First-principles data

According to PBEsol, the (100) surface of BaAl2Te4 in I422 (8.5 Å film) has an electron affinity of 3.45 eV. According to EAM (force field), Ag in Fm-3m has a volume of 17.1 Å³/atom. Experimentally, Ag (Fm-3m) has a volume of 17.06 Å³/atom (diffraction).